{"formula": "B4P3Sb", "sg": "Amm2", "case": "+1.5% uniaxial strain along [100]", "xc": "PBEsol on HSE06 bands+SOC", "remark": "doubtful", "electron mobility at 300 K (mean over directions) [cm²/(V s)]": 1199, "electron mobility at 300 K (along the stress) [cm²/(V s)]": 1905, "electron mobility at 300 K (across the stress, on average) [cm²/(V s)]": 846.8, "hole mobility at 300 K (mean over directions) [cm²/(V s)]": 2209, "hole mobility at 300 K (along the stress) [cm²/(V s)]": 3954, "hole mobility at 300 K (across the stress, on average) [cm²/(V s)]": 1337}
{"formula": "TiPb2O6", "sg": "P-31m", "xc": "TM", "mean electron effective mass [m_e]": 0.24}
{"formula": "Ti3Co2PtGe3", "sg": "R32", "xc": "r2SCAN", "density [g/cm³]": 8.714, "mean distance to the nearest neighbour [Å]": 2.476, "lattice constant a [Å]": 7.143, "lattice constant c [Å]": 8.727, "mean distance from Pt to its 3 nearest neighbours [Å]": 2.458, "mean distance from Co to its 3 nearest neighbours [Å]": 2.344}
{"formula": "Al2TaC3", "sg": "P-3m1", "xc": "PET-OMat-S (machine-learned potential)", "lowest optical phonon at the zone centre (negative if imaginary) [cm⁻¹]": 55.06}
{"formula": "ZnBiCl", "sg": "Cmcm", "xc": "HSE06+D3(BJ)", "lowest optical phonon at the zone centre (negative if imaginary) [cm⁻¹]": 20.63}
{"formula": "K2MgZn2Se4", "sg": "C2/m", "xc": "r2SCAN-L", "volume [Å³/atom]": 25.0}
{"formula": "VRh", "sg": "Cmmm", "xc": "PET-MAD-S 1.6 (machine-learned potential)", "volume [Å³/atom]": 13.4, "lab value": "VRh (P4/mmm): volume = 13.58 Å³/atom (diffraction)"}
{"formula": "RuNiZnGa", "sg": "F-43m", "xc": "HSE06", "remark": "without LO-TO splitting", "highest zone-center phonon frequency [cm-1]": 235}
{"formula": "NiCoO2", "sg": "R-3m", "case": "+3.6% (0001) biaxial strain", "xc": "PBEsol", "density of states within about 0.2 eV of the Fermi level [states/eV per atom]": 0.469, "mean Fermi velocity [10⁵ m/s]": 2.202, "energy relative to the unstrained cell [meV/atom]": 22.44, "mean in-plane stress, positive in tension [GPa]": 10.17}
{"formula": "ordered Mg2In0.5Ga0.5NbN4", "sg": "Pm", "xc": "DD-RSH-CAM", "computed smallest direct gap [eV]": 4.684}
{"formula": "Zr4PtCu", "sg": "I422", "xc": "LDA", "density of states within about 0.2 eV of the Fermi level [states/eV per atom]": 1.005}
{"formula": "Hf2ZnN", "sg": "R-3m", "case": "+1.2% biaxial strain in the (0001) plane", "xc": "MS-B86bl", "density of states within about 0.2 eV of the Fermi level [states/eV per atom]": 0.379, "energy relative to the unstrained cell [meV/atom]": 3.505, "mean in-plane stress, positive in tension [GPa]": 3.211}
{"formula": "CdZn3S3Te", "sg": "Cm", "case": "-1.5% uniaxial strain along [100]", "xc": "HSE06", "volume [Å³/atom]": 23.3}
{"formula": "W3Te2S4", "sg": "P1", "xc": "r2SCAN+rVV10", "formation energy [eV/atom]": -0.67}
{"formula": "Sn3InO", "sg": "Pm-3m", "case": "+2% (001) biaxial strain", "xc": "HSE06", "density of states within about 0.2 eV of the Fermi level [states/eV per atom]": 0.372, "energy relative to the unstrained cell [meV/atom]": 5.868, "mean in-plane stress, positive in tension [GPa]": 2.045}
{"formula": "BeZn2S3", "sg": "P3m1", "xc": "SevenNet-l3i5 (machine-learned potential)", "bulk modulus [GPa]": 78}
{"formula": "ZrPbTeSe6", "sg": "Cm", "xc": "M06-SX", "computed band gap [eV]": 0.00}
{"formula": "FeGa2S4", "sg": "P-42m", "xc": "MACE-MPA-0 (machine-learned potential)", "remark": "not the ground state", "formation energy [eV/atom]": -0.56}
{"formula": "BaMgPtGe2", "sg": "I-4m2", "xc": "SOGGA11", "density of states within about 0.2 eV of the Fermi level [states/eV per atom]": 0.409}
{"formula": "half-Heusler LiZnAs", "sg": "F-43m", "case": "external pressure of 3 GPa", "xc": "PBEsol+D3(BJ)", "computed smallest direct gap [eV]": 1.152, "lab value": "LiZnAs (F-43m) at ambient pressure: band gap = 1.5 eV (direct)"}
{"formula": "hexagonal WC", "sg": "P-6m2", "case": "-1.5% biaxial strain in the (11-20) plane", "xc": "LDA (VWN)", "density of states within about 0.2 eV of the Fermi level [states/eV per atom]": 0.156, "mean Fermi velocity [10⁵ m/s]": 5.472}
{"formula": "PtSSe", "sg": "P3m1", "case": "external pressure of 4 GPa", "xc": "rVV10", "lowest optical phonon at the zone centre (negative if imaginary) [cm⁻¹]": 34.53}
{"formula": "Mg4ZnSe5", "sg": "R3m", "xc": "PBEsol+U", "hole mass (harmonic mean over directions) [m_e]": 0.464}
{"formula": "MgCdZn5Se7", "sg": "R3m", "xc": "PET-OMat-S (machine-learned potential)", "formation energy [eV/atom]": -0.76}